Compound & Space group & Case & Functional & Remark & Result & measured \\
\hline
cubic Ti₂C & - & +3% biaxial strain in the (001) plane, other dimensions held & PET-OMat-S (machine-learned potential) & - & energy relative to the unstrained structure 21.20 meV/atom; avg. in-plane stress (+ = tension) 7.825 GPa & - \\
CuAl2-type CrSb₂ & No. 140 & spins alternating (001) planes & DFT-PBEsol & - & computed VBM–CBM gap 0.00 eV & CrSb2 (marcasite, Pnnm): band gap = 0.07 eV \\
Y₂SSe₂ & No. 187 & - & DFT-PBEsol & - & average electron effective mass 0.85 m_0 & - \\
TiCO4 & P63mc & - & DFT-PBEsol & - & enthalpy of formation -2.06 eV per atom & - \\
Ga₈TeSe₇ & No. 156 & -1.6% biaxial strain in the (0001) plane & PBEsol+D3 & - & harmonic average of the effective mass of holes over crystal directions 0.261 m_0 & - \\
TaAl & No. 166 & - & DFT-PBE & - & lattice constant a 2.922 angstrom; c-axis length 14.07 angstrom; ρ 9.955 g/cc; mean nearest-neighbour distance 2.889 angstrom; minimum pair distance r_min around Al sites 2.889 angstrom & - \\
GeZnO2 & P4/nmm & - & DFT-PBEsol & - & V/N 14.6 Å³ per atom & - \\
SnSi7C8 & P3m1 & - & PET-OMAD-S (machine-learned potential) & - & enthalpy of formation -0.07 eV per atom & - \\
CuMnO₂ & No. 2 & at 4.5 GPa & DFT-PBE & - & maximum local spin moment 3.510 μB & CuMnO2 (triclinic, magnetically ordered, P-1) at ambient pressure: ordered moment = 3.05 μB (powder, for Mn, earlier neutron diffraction) \\
InB₃P₄ & No. 160 & - & rVV10 & doubtful: it includes the strain energy of another functional's geometry & enthalpy of formation -0.16 eV per atom & - \\
Co₅PdNi₄ & No. 156 & -2.25% biaxial strain in the (0001) plane & DFT-PBEsol & doubtful & energy relative to the unstrained structure 17.29 meV/atom & - \\
TiSi₂N₄ & No. 6 & at 10 GPa & GFN1-xTB (tight binding) & doubtful: it relaxed to a cell whose proportions differ from the given one's by over 8% & average electron effective mass 4.16 m_0 & - \\
YScAl₂N₄ & No. 25 & -3% biaxial strain in the (001) plane, other dimensions held & DFT-PBE & - & mean nearest-neighbour distance 2.071 angstrom; d_min(N–first shell) 1.992 angstrom; first-shell N bond distance (max.) 2.333 angstrom & - \\
Ta2O5 & Cmmm & +0.75% biaxial strain in the (001) plane & DFT-r2SCAN & - & V/N 14.0 Å³ per atom & unstrained Ta2O5 (Pmmm): volume = 12.73 Å³/atom (diffraction) \\
Ba₂TaRuO₆ & No. 123 & -2% uniaxial strain along [100] & DFT-r2SCAN & - & V/N 13.3 Å³ per atom & - \\
TiHf₂NbO₈ & No. 3 & - & DFT-PBE & doubtful: the average over energy may be far from the value at the Fermi level itself, and can even change the other way & DOS near E_F (about ±0.4 eV) 0.321 states/eV per atom; spin polarization near the Fermi level 59.04 % & - \\
Sn₃Si₄C₅Ge₂ & No. 8 & at 1.5 GPa & DFT-r2SCAN & - & V/N 15.0 Å³ per atom & - \\
AlBN₂ & No. 156 & -3% biaxial strain in the (0001) plane & DFT-PBEsol & - & static relative permittivity 9.5 & - \\
Ni₂GeSi & No. 26 & +3% biaxial strain in the (010) plane, other dimensions held & DFT-PBEsol & - & DOS near E_F (about ±0.2 eV) 0.284 states/eV per atom; avg. in-plane stress (+ = tension) 10.26 GPa & - \\
WMoSe₄ & No. 187 & +0.75% biaxial strain in the (0001) plane & PBE+D3(BJ) & without LO-TO splitting & highest-frequency Γ mode without LO–TO splitting 347 cm^-1 & - \\
Ga3PAs2 & Cc & +2.25% biaxial strain in the (010) plane, other dimensions held & GLLB-SC & - & average electron effective mass 0.05 m_0 & - \\
VSeTe & - & sheet & MS2 & - & maximum local spin moment 0.949 μB & - \\
GeSi₂N₄ & No. 74 & -1.2% uniaxial strain along [100] & PBE+D3 & - & computed VBM–CBM gap 1.90 eV & - \\
NaMoSO & No. 160 & - & DFT-r2SCAN & - & V/N 13.6 Å³ per atom & - \\